DFT results

With MACE-MPA-0+D3(BJ) (machine-learned potential), we obtain for the lanthanum scandium nitride LaSc2N3 in P-3m1 a GH of 110.1 GPa, a VRH Young's modulus of 271.9 GPa, an elastic stiffness coefficient c11 of 299.2 GPa, an elastic stiffness coefficient c12 of 90.61 GPa, an elastic stiffness coefficient c13 of 101.8 GPa and an elastic stiffness coefficient c33 of 359.1 GPa.
Calculations on Na6CdI8 in Fm-3m with PBEsol yield a GH of 7.97 GPa, a VRH Young's modulus of 20.16 GPa, an elastic stiffness coefficient c11 of 29.28 GPa, an elastic stiffness coefficient c12 of 6.72 GPa and an elastic stiffness coefficient c44 of 6.30 GPa.
With r²SCAN, we obtain for NbAs (niobium arsenide) in I4_1md a GH of 87.05 GPa, a VRH Young's modulus of 223.3 GPa, an elastic stiffness coefficient c11 of 287.2 GPa, an elastic stiffness coefficient c12 of 141.3 GPa, an elastic stiffness coefficient c13 of 117.9 GPa and an elastic stiffness coefficient c33 of 227.9 GPa.
With SevenNet-0 (machine-learned potential), we obtain for PtCoAl2 in P4/mmm a GH of 35.62 GPa, a VRH Young's modulus of 99.82 GPa, an elastic stiffness coefficient c11 of 180.8 GPa, an elastic stiffness coefficient c12 of 151.5 GPa, an elastic stiffness coefficient c13 of 164.6 GPa and an elastic stiffness coefficient c33 of 218.1 GPa.
Calculations on Ga2Si2O7 in C2/c with MACE-MPA-0 (machine-learned potential) yield a GH of 65.65 GPa, a VRH Young's modulus of 165.2 GPa, a maximum zone-centre vibrational frequency of the computational cell of 1070 cm-1, a VRH Poisson's ratio of 0.258, a polycrystalline longitudinal sound velocity of 7.037 km s⁻¹ and an isotropic aggregate VS of 4.019 km s⁻¹.
With MACE-MPA-0 (machine-learned potential), we obtain for B3P2As in Cm a GH of 96.15 GPa, a VRH Young's modulus of 240.6 GPa, a VRH Poisson's ratio of 0.251, an empirical-model Hv of 14.52 GPa, a polycrystalline longitudinal sound velocity of 8.780 km s⁻¹ and an isotropic aggregate VS of 5.063 km s⁻¹.
Calculations on ordered Mg0.5Zn0.5O in P3m1 with SevenNet-l3i5 (machine-learned potential) yield a GH of 42.51 GPa, a VRH Young's modulus of 114.1 GPa, an elastic stiffness coefficient c11 of 187.1 GPa, an elastic stiffness coefficient c12 of 102.9 GPa, an elastic stiffness coefficient c13 of 88.11 GPa and an elastic stiffness coefficient c33 of 158.0 GPa.
With PET-OMAD-S (machine-learned potential), we obtain for ordered Ga0.5Al0.5P in P-4m2 a GH of 43.73 GPa, a VRH Young's modulus of 111.1 GPa, an elastic stiffness coefficient c11 of 148.0 GPa, an elastic stiffness coefficient c12 of 32.85 GPa, an elastic stiffness coefficient c13 of 60.81 GPa and an elastic stiffness coefficient c33 of 120.2 GPa.
With MACE-MPA-0+D3(BJ) (machine-learned potential), we obtain for WMoS2Se2 in Pm a GH of 39.26 GPa, a VRH Young's modulus of 98.05 GPa and a VRH Poisson's ratio of 0.249.
With vdW-DF-C09, we obtain for wurtzite indium(III) antimonide (remark: doubtful) a GH of 17.04 GPa, a VRH Young's modulus of 45.12 GPa, an elastic stiffness coefficient c11 of 66.07 GPa, an elastic stiffness coefficient c12 of 36.35 GPa, an elastic stiffness coefficient c13 of 23.92 GPa and an elastic stiffness coefficient c33 of 82.90 GPa. Measurements on InSb (zincblende, F-43m) find a shear modulus of 24.2 GPa (isotropic polycrystal average) and a Young's modulus of 61.9 GPa (isotropic polycrystal average).
With SevenNet-l3i5 (machine-learned potential), we obtain for intermetallic Pd3Au3Sn2 in Pmm2 a GH of 13.51 GPa, a VRH Young's modulus of 38.98 GPa, a VRH Poisson's ratio of 0.443, a polycrystalline longitudinal sound velocity of 3.156 km s⁻¹, an isotropic aggregate VS of 1.010 km s⁻¹ and a ΘD (elastic) of 130.7 K.
Calculations on MgO (magnesia) in F-43m with PBEsol+U yield a GH of 45.61 GPa, a VRH Young's modulus of 121.4 GPa, an elastic stiffness coefficient c11 of 145.7 GPa, an elastic stiffness coefficient c12 of 106.7 GPa and an elastic stiffness coefficient c44 of 79.64 GPa. As measured, MgO (cubic, Fm-3m) has a Young's modulus of 300 GPa (polycrystal, 293 K). As measured, MgO (periclase, Fm-3m) has a shear modulus of 131 GPa (298 K, isotropic aggregate (VRH)).
With PBE, we obtain for ordered Sn0.2Si0.8C in I-4m2 a GH of 153.9 GPa, a VRH Young's modulus of 364.2 GPa, an elastic stiffness coefficient c11 of 433.8 GPa, an elastic stiffness coefficient c12 of 24.12 GPa and an elastic stiffness coefficient c13 of 118.9 GPa.
With rigid-ion Morse (force field), we obtain for the barium zirconium tin oxide Ba2ZrSnO6 in P4/mmm a GH of 97.80 GPa, a VRH Young's modulus of 245.3 GPa, an elastic stiffness coefficient c11 of 292.9 GPa, an elastic stiffness coefficient c12 of 112.6 GPa, an elastic stiffness coefficient c13 of 89.92 GPa and an elastic stiffness coefficient c33 of 324.2 GPa.
With GFN1-xTB (tight binding), we obtain for zinc-blende gallium(III) arsenide a GH of 29.81 GPa, a VRH Young's modulus of 75.88 GPa and an energy relative to wurtzite of -4.44 meV per atom. As measured, GaAs (F-43m) has a shear modulus of 46.6 GPa and a Young's modulus of 120 GPa (zincblende).
With SevenNet-0 (machine-learned potential), we obtain for the hafnium germanide HfGe in Fm-3m a GH of 32.85 GPa, a VRH Young's modulus of 89.33 GPa, an elastic stiffness coefficient c11 of 232.2 GPa, an elastic stiffness coefficient c12 of 42.93 GPa, an elastic stiffness coefficient c44 of 13.10 GPa and a VRH Poisson's ratio of 0.360.
With MACE-MPA-0 (machine-learned potential), we obtain for the manganese iron titanium oxide MnFeTi2O6 in R3 (remark: not the ground state) a GH of 29.41 GPa, a VRH Young's modulus of 82.45 GPa, an elastic stiffness coefficient c11 of 245.2 GPa, an elastic stiffness coefficient c12 of 140.6 GPa, an elastic stiffness coefficient c13 of 93.14 GPa and an elastic stiffness coefficient c33 of 162.2 GPa.
Calculations on Ba2AlNbO6 in P4/mmm (on the lattice of Pb2AlNbO6) with PBE yield a GH of 118.5 GPa, a VRH Young's modulus of 295.3 GPa, an elastic stiffness coefficient c11 of 355.7 GPa, an elastic stiffness coefficient c12 of 122.7 GPa and an elastic stiffness coefficient c13 of 126.3 GPa.
With PET-OMat-S (machine-learned potential), we obtain for the chromium molybdenum oxide CrMoO6 in P4/mmm a GH of 84.48 GPa, a VRH Young's modulus of 203.6 GPa, an elastic stiffness coefficient c11 of 206.1 GPa, an elastic stiffness coefficient c12 of 100.3 GPa, an elastic stiffness coefficient c13 of 10.54 GPa and an elastic stiffness coefficient c33 of 389.4 GPa.
Calculations on the aluminum indium oxide AlInO3 in R-3 with SevenNet-0 (machine-learned potential) yield a GH of 75.74 GPa, a VRH Young's modulus of 198.6 GPa, an elastic stiffness coefficient c11 of 306.5 GPa, an elastic stiffness coefficient c12 of 138.3 GPa, an elastic stiffness coefficient c13 of 104.5 GPa and an elastic stiffness coefficient c33 of 277.6 GPa.
Calculations on ordered Sn0.75Si0.25SSe in P-3m1 with PET-OMAD-S+D3(BJ) (machine-learned potential) yield a GH of 24.51 GPa, a VRH Young's modulus of 62.11 GPa, an elastic stiffness coefficient c11 of 120.2 GPa, an elastic stiffness coefficient c12 of 41.02 GPa, an elastic stiffness coefficient c13 of 24.64 GPa and an elastic stiffness coefficient c33 of 41.49 GPa.
Calculations on the strontium bismuth iron oxide Sr2BiFeO6 in Fm-3m with MACE-MPA-0 (machine-learned potential) (remark: not the ground state) yield a GH of 69.04 GPa, a VRH Young's modulus of 178.9 GPa, an elastic stiffness coefficient c11 of 242.1 GPa, an elastic stiffness coefficient c12 of 97.78 GPa, an elastic stiffness coefficient c44 of 67.03 GPa and a VRH Poisson's ratio of 0.296.
With PET-OMat-S (machine-learned potential), we obtain for W3Ge2Si4 in Cm a GH of 144.6 GPa, a VRH Young's modulus of 348.8 GPa, a VRH Poisson's ratio of 0.206, a polycrystalline longitudinal sound velocity of 6.104 km s⁻¹, an isotropic aggregate VS of 3.712 km s⁻¹ and a ΘD (elastic) of 503.8 K.
Calculations on In3Ga2AlSb6 in C222 with r²SCAN yield a GH of 27.21 GPa, a VRH Young's modulus of 68.76 GPa, a VRH Poisson's ratio of 0.264, an empirical-model Hv of 4.108 GPa and a polycrystalline longitudinal sound velocity of 3.975 km s⁻¹.